Calculated properties

1. InTe [P-6m2, hexagonal], neutral Cu interstitial, cell size N_atoms = 32: PBE+D3(BJ) maximum change in position of a host atom 0.377 Å
2. zinc-blende SiGe [F-43m], (110) surface, 11.8 Å film, hydrogen-capped: HSE06@PBE EA 3.2 eV
3. Ti2VN3 [I4/mmm, tetragonal], (110) surface, d_slab = 8.3 Å: DFT (r2SCAN) mean density of states in a window of roughly ±0.2 eV centred on EF 0.485 states/eV per atom
4. Cs2Pb2Sn2O7 [P-3, trigonal]: MACE-MPA-0 (machine-learned potential) elastic constant C44 6.89 GPa, νH 0.299, longitudinal wave velocity of the polycrystalline aggregate 2.727 km/s, shear sound speed (polycrystalline) 1.461 km/s, θD from the mean sound velocity 167.6 K
5. ordered In0.5Ga0.5Te [R-3m, rhombohedral]: PW91 formation energy -0.3 eV atom⁻¹
6. BiSeI [Pnma], (010) surface, 4.2 Å film: hybrid DFT (HSE06) calculated lowest direct bandgap 2.703 eV; vs measured: BiSeI (Pnma): smallest direct gap 1.39 eV (film, room-temperature photoluminescence peak)
7. K4ZnP2 [R-3m, rhombohedral], Si-on-P substitution, 1 out of 8: DFT (PBE) (remark: doubtful) M_tot per cell 1 μ_B
8. SnC [Pnnm, orthorhombic], (001) surface, d_slab = 3.5 Å: PW91 (remark: doubtful: it includes the strain energy of another functional's geometry) surface energy 0.3 J/m^2
9. Si3GeC4 [P-43m]: HSE06@PBE calculated electronic band gap 2.5 eV
10. yuanjiangite (AuSn), Al-on-Sn substitution, 1 out of 16: DFT (PBEsol) (remark: doubtful) mean density of states in a window of roughly ±0.4 eV centred on EF 0.307 states/eV per atom
11. YSc2AlGa2N6 [Pmm2, orthorhombic]: RPBE calculated electronic band gap 1.1 eV
12. HfTiN [Cmmm, orthorhombic], neutral N monovacancy (next to 4 Hf and 2 Ti), cell size N_atoms = 24: optB88-vdW mean density of states in a window of roughly ±0.4 eV centred on EF 0.578 states/eV per atom